DFT results

At the DFT-PBE level, Si3Ge3N8 (R3) shows an electron effective mass of 0.38 m₀.

According to MS2, AlAs₈In₇ (Pmm2) has a mean atomic volume of 27.5 Å^3/atom.

In the lab, O3W (yellow, P21/c) shows a formation enthalpy of -840 kJ/mol (298 K). According to DFT-PBEsol, O₃W (P1) (remark: doubtful: it includes the strain energy of another functional's geometry) has a formation energy of -2.15 eV per atom.

At the rev-vdW-DF2 level, SnWS3Se (P3m1) shows an electronic density of states near the Fermi level (within about 0.2 eV) of 0.230 states/eV per atom.

At the rev-vdW-DF2 level, Mo₂S₂SeTe (P3m1) (-1% biaxial strain parallel to (0001)) shows a calculated Eg (direct) of 1.227 eV.

Measurements on MnO (rhombohedrally distorted rock salt, type-II antiferromagnetic, Fm-3m) find a highest zone-centre phonon of 293.6 cm⁻¹ (single crystal, 4.3 K, inelastic neutron scattering). At the SevenNet-0 (machine-learned potential) level, MnO (P4₂/mmc) (remark: not the ground state; without LO-TO splitting) shows a highest Γ-point phonon frequency of 407 1/cm.

According to DFT (r2SCAN), RuCo2NiSi8 (Pmmm) has a lattice constant a of 3.754 Å, a b lattice parameter of 5.563 Å, a unit cell dimension c of 7.570 Å, a density of 5.276 g/cm^3, a mean distance to the closest neighbouring atom of 2.315 Å and a shortest Ru–neighbor distance in the first coordination shell of 2.421 Å.

When CoFe (phase not stated) is measured, the band gap is 0 eV (metallic, no gap). At the PBE+rVV10L level, B2 CoFe shows a calculated bandgap of 0.00 eV.